DFT results

At the PW91 level, LiInO in P4/mmm (at a pressure of 5 GPa) shows a cell volume per atom of 13.0 Å³/atom. According to DFT-PBEsol, Ni2Ir2SiGe3 in Pm ((001) in-plane biaxial strain of +2%) has a cell volume per atom of 14.2 Å³/atom. At the SevenNet-0+D3(BJ) (machine-learned potential) level, Ga2GeSiO7 in Cm shows a cell volume per atom of 11.0 Å³/atom. At the r²SCAN+D3(BJ) level, In4P3As in Cm shows a cell volume per atom of 26.1 Å³/atom. According to DFT (LDA), CaCo2SnO6 in R32 has a cell volume per atom of 9.6 Å³/atom. At the PET-MAD-S 1.6 (machine-learned potential) level, Ti3ZrGe4Si4 in C2 (uniaxial strain ε = +0.5% along [001]) shows a cell volume per atom of 15.6 Å³/atom. According to PET-OMat-S (machine-learned potential), MgHgSe2 in R3m has a cell volume per atom of 28.8 Å³/atom. According to DFT-PBEsol, NiTiSi2 in P4/mmm has a cell volume per atom of 12.4 Å³/atom. At the PBE+D4 level, NiAs-type MgTe in P63/mmc shows a cell volume per atom of 26.3 Å³/atom. In experiments on MgTe (P63mc), the volume is 32.42 Å³/atom (diffraction). At the DFT-PBEsol level, NiCoFe2 in Pmma ((010) in-plane biaxial strain of +2%) shows a cell volume per atom of 10.9 Å³/atom. According to PBE+SOC, rock salt RbBr in Fm-3m (at a pressure of 0.5 GPa) has a cell volume per atom of 41.5 Å³/atom. Experiment gives RbBr (Fm-3m) at ambient pressure a volume of 40.65 Å³/atom (diffraction). According to DFT-PBE, MoSi2-type PdTi2 has a cell volume per atom of 16.2 Å³/atom. When it is measured, the volume is 16.00 Å³/atom (diffraction). According to PET-MAD-S 1.6+D3(BJ) (machine-learned potential), Sr2H2ClBr in P4mm (uniaxial strain ε = -0.8% along [100]) has a cell volume per atom of 20.4 Å³/atom. At the PET-MAD-S 1.6 (machine-learned potential) level, In4Te2SeS in I-4m2 ((001) in-plane biaxial strain of +4.5%) shows a cell volume per atom of 28.8 Å³/atom. At the RPBE level, FeSi-type RuSi ((110) in-plane biaxial strain of +1.5%) shows a cell volume per atom of 13.7 Å³/atom. At the DFT-PBE level, AlRu2Nb in Fm-3m shows a cell volume per atom of 14.8 Å³/atom. In experiments on it, the volume is 14.43 Å³/atom (diffraction).